Computed values

We ran GGA-PBEsol on tetragonal Sr₂ZrVO₆ (#123) and found that its magnetization M is 0.10 μ_B/atom. We ran MS2 on cubic Fe₃Ga (#225) (same cell size and shape as Fe₃Si) and found that its magnetization M is 1.48 μ_B/atom. We ran GGA-PBE on hexagonal SrNi₉As₂P₃ (#194) and found that its magnetization M is 0.00 μ_B/atom. In the lab, unstrained Ag (Fm-3m) shows a density of 10490 kg/m³ (>99% pure). In the lab, unstrained Ag (P63/mmc) shows a = 2.93, c = 4.79 Å (diffraction). When hcp silver (ε_biax = +2.4% in the (10-10) plane) is calculated with GGA-PBEsol, the unit cell dimension c is 4.792 angstrom, the calculated density is 10.52 g cm⁻³, the mean NN distance is 2.830 angstrom, the shortest bond length from Ag to its first coordination sphere is 2.830 angstrom, the distance from Ag to its farthest first-shell neighbor is 2.939 angstrom and the lattice strain perpendicular to the (10-10) planes is -2.704 %. We ran PBE+D3(BJ) on TiSnS4 (P-3m1) and found that its unit-cell edge length a is 3.531 angstrom, its unit cell dimension c is 11.32 angstrom, its calculated density is 4.005 g cm⁻³, its mean NN distance is 2.497 angstrom, its shortest bond length from Ti to its first coordination sphere is 2.450 angstrom and its distance from Ti to its farthest first-shell neighbor is 2.450 angstrom. In the lab, unstrained Si (Fd-3m) shows a volume of 20.02 Å³/atom (300 K, diffraction). When R8 silicon (#148) (-0.5% uniaxial deformation along [0001]) is calculated with GGA-PBE, the volume is 18.2 Å³ per atom. We ran GGA-PBE on rhombohedral scandium aluminate (#161) (uniaxial ε_[11-20] = +3.6%, ε_⊥ = 0) and found that its orientationally averaged effective hole mass (harmonic average) is 1.028 m0, its ΔE vs. the undeformed cell is 13.51 meV/atom and its applied uniaxial stress (σ > 0 for tension) is 12.10 GPa. When tetragonal Y₂PCl₃ (#123) is calculated with PET-MAD-S 1.6 (machine-learned potential), the volume is 27.1 Å³ per atom. When tetragonal PbGeC₂ (#115) is calculated with GGA-PBEsol, the calculated minimum vertical band gap is 0.463 eV. When tetragonal K₂NiO₂ (#139) is calculated with GGA-PBEsol, the magnetization M is 0.40 μ_B/atom. We ran vdW-DF-cx on orthorhombic RuIr₂NbO₈ (#35) (+1.6% uniaxial deformation along [001]) and found that its calculated energy gap is 0.00 eV. When tetragonal HfMoO₅ (#107) (same cell size and shape as WMoO₅) is calculated with GGA-PBE, the mean NN distance is 1.827 angstrom and the average distance from the Hf site to its 5 nearest neighbors is 1.969 angstrom. We ran PBE+rVV10L on trigonal SrZn₂Sb₂ (#164) and found that its DOS near E_F (about ±0.2 eV) is 0.043 states/eV per atom. When orthorhombic WTiGe₂ (#25) (-0.75% uniaxial deformation along [001]) is calculated with PET-MAD-S 1.6 (machine-learned potential), the volume is 15.6 Å³ per atom. We ran GGA-PBEsol on a two-dimensional (2D) nanosheet of SbNbC₂ and found that its unit-cell edge length a is 3.382 angstrom, its mean NN distance is 2.088 angstrom, its z_max − z_min of the atomic positions is 3.651 angstrom, its shortest bond length from Nb to its first coordination sphere is 2.018 angstrom and its distance from Nb to its farthest first-shell neighbor is 2.102 angstrom. When cubic ZrPtSn (#216) is calculated with GGA-PBE, the volume is 22.0 Å³ per atom. When cubic cesium tin(IV) iodide (#225) (ε_biax = -2% in the (001) plane) is calculated with PET-MAD-S 1.6+D3(BJ) (machine-learned potential), the ΔE vs. the undeformed cell is 2.131 meV/atom and the average in-plane normal stress (+ tensile, − compressive) is -0.438 GPa. We ran GGA-PBE on tetragonal CaRuO₂Se (#123) (external pressure of 10 GPa) and found that its relative change in volume ΔV/V_0 is -8.162 %. We ran PET-OMat-S (machine-learned potential) on cubic KOs₂S₆ (#227) and found that its ΔE_f is -0.11 eV/atom. When ZnGeO3 (Ibam) is calculated with GGA-PBE, the ΔE_f is -1.54 eV/atom. Measurements on Cu2GeSe3 (Imm2) find a band gap of 0.78 eV (direct). We ran LDA on orthorhombic copper germanium selenide and found that its calculated energy gap is 0.00 eV. We ran GGA-PBE on tetragonal TlCu₄S₃ (#123) and found that its volume is 17.9 Å³ per atom. We ran GLLB-SC on rhombohedral MgCdSTe (#160) (ε_biax = -1% in the (11-20) plane) and found that its calculated minimum vertical band gap is 2.018 eV. When TaNb3P4 (Pmm2) (+1.2% biaxial strain in the (010) plane) is calculated with r²SCAN, the unit-cell edge length a is 3.371 angstrom, the cell parameter along the b axis is 3.306 angstrom, the unit cell dimension c is 11.56 angstrom, the calculated density is 7.519 g cm⁻³, the mean NN distance is 2.546 angstrom and the shortest bond length from Ta to its first coordination sphere is 2.536 angstrom.